[r2SCAN] β-PbO2 [P42/mnm], -3% uniaxial strain along [001]: cell volume per atom = 14 Å^3/atom [lab value: unstrained PbO2 (P42/mnm): volume = 13.88 Å³/atom (diffraction)]
[PBEsol+D3(BJ)] MgZn6O7 [R3m, No. 160], (0001) in-plane biaxial strain of +2%: average electron effective mass = 0.16 m0
[SevenNet-0 (machine-learned potential)] NiAs2O6 [P-31m, No. 162]: Hill shear modulus = 65.25 GPa, Hill-averaged Young's modulus = 169.1 GPa, C11 = 316.0 GPa, C12 = 139.1 GPa, C13 = 63.79 GPa, C33 = 169.5 GPa
[RPBE] ordered In0.5Al0.5 [R-3m, No. 166], at a pressure of 4 GPa: density of states within about 0.2 eV of the Fermi energy = 0.409 states/eV per atom, mean Fermi velocity ⟨vF⟩ = 14.24 10⁵ m/s
[PBEsol] YSc4InN6 [Amm2, No. 38], (001) in-plane biaxial strain of +1.2%: cell volume per atom = 14 Å^3/atom
[PET-OMAD-S (machine-learned potential)] B2NP [R3m], -0.8% biaxial strain in the (0001) plane: lowest q = 0 optical phonon frequency ν_opt (minus sign if imaginary) = 285.3 cm⁻¹
[PBEsol] AuSn2 [Fm-3m, No. 225]: ρ = 9.687 g/cm^3, mean nearest-neighbour distance = 2.892 angstrom, a-axis lattice constant = 6.678 angstrom, average nearest-neighbor distance at the 4-coordinate Sn site = 2.892 angstrom [lab value: AuSn2 (ε, orthorhombic, Pbca): density = 10.07 g/cm³]
[revPBE+D3(BJ)] Ga4NP3 [P-4m2, No. 115], [100]–[001] shear strain: +2.25%: average electron effective mass = 0.10 m0
[PBE] ordered MnSb0.75As0.25 [P-6m2, No. 187]: cell volume per atom = 19 Å^3/atom
[PET-OMat-S (machine-learned potential)] hcp osmium, +2.25% biaxial strain parallel to (0001), zero out-of-plane strain: lowest q = 0 optical phonon frequency ν_opt (minus sign if imaginary) = 151.3 cm⁻¹
[PBEsol] CsRbPtI6 [F-43m]: Poisson's ratio (Hill) = 0.284, vL (polycrystal) = 1.894 km/s, transverse acoustic velocity vT in polycrystalline form = 1.040 km/s, ΘD (elastic) = 101.6 K
[LDA] SnAl2HfO6 [R3, No. 146] (remark: doubtful: it includes the strain energy of another functional's geometry): formation enthalpy = -3.0 eV atom⁻¹
[PBEsol] CoZrN2Cl [F222, No. 22], +3.6% biaxial strain parallel to (001), zero out-of-plane strain: density of states within about 0.4 eV of the Fermi energy = 0.574 states/eV per atom, maximum local spin moment = 1.871 μB, avg. in-plane stress (+ = tension) = 7.302 GPa
[PBEsol] PbSn4Se5 [I4/mmm, No. 139], (001) in-plane biaxial strain of +1.6%: theoretical energy band gap = 0.0 eV
[PET-MAD-S 1.6 (machine-learned potential)] NbTi3Si4 [Pmmm, No. 47], (100) in-plane biaxial strain of -1.5%: cell volume per atom = 15 Å^3/atom
[PBEsol] elpasolite Rb2KGaF6 [Fm-3m, No. 225]: cell volume per atom = 17 Å^3/atom
[rev-vdW-DF2] SnMoO5 [P21/m, No. 11], (001) in-plane biaxial strain of +1.6% (remark: doubtful): harmonic average of the effective mass of holes over crystal directions = 3.066 m0
[PET-MAD-S 1.6 (machine-learned potential)] TaSnSe4, nanosheet (remark: without LO-TO splitting): highest phonon wavenumber at q = 0 (without LO–TO splitting) = 228 cm⁻¹
[RPBE] TaIrO4 [P21/c, No. 14] (remark: doubtful: the gap is so narrow that the bands may be inverted): average electron effective mass = 0.85 m0
[GW (G0W0@PBE)] CaCl2 [Fm-3m]: theoretical energy band gap = 7.7 eV [lab value: CaCl2 (Pnnm): band gap = 10.5 eV (single crystal, XPS and quantum yield)]
[PBE0] GaB3N2P2 [Imm2, No. 44], (010) in-plane biaxial strain of +0.8%: theoretical energy band gap = 2.9 eV
[PBE] ordered Ta0.5Nb0.5C [P-6m2, No. 187], under uniaxial strain of +3% in the [11-20] direction (remark: doubtful): strain energy = 1.186 meV per atom
[PBEsol] Ga3B3N5As [Cm, No. 8], under uniaxial strain of +0.8% in the [100] direction: a-axis lattice constant = 13.17 angstrom, lattice parameter b = 2.974 angstrom, lattice constant c = 7.063 angstrom, ρ = 4.784 g/cm^3, mean nearest-neighbour distance = 1.643 angstrom, shortest N–neighbor distance in the first coordination shell = 1.378 angstrom
[PBE] Hg2Zn3SeTe4 [Imm2, No. 44], (001) in-plane biaxial strain of -3%: avg. in-plane stress (+ = tension) = -1.662 GPa